Crystal & Space group & Case & experimental value & Functional & Volume [A^3/atom] \\
\hline
SnSi$_{5}$ & P3m1, No. 156 & -2.4% biaxial strain in the (0001) plane & - & GFN1-xTB (tight binding) & 22.7 \\
CsVI$_{3}$ & P6$_{3}$/mmc, No. 194 & spins alternating (10-10) planes & CsVI3 (P63/mmc): volume 38.72 Å³/atom (diffraction) & PBEsol & 37.4 \\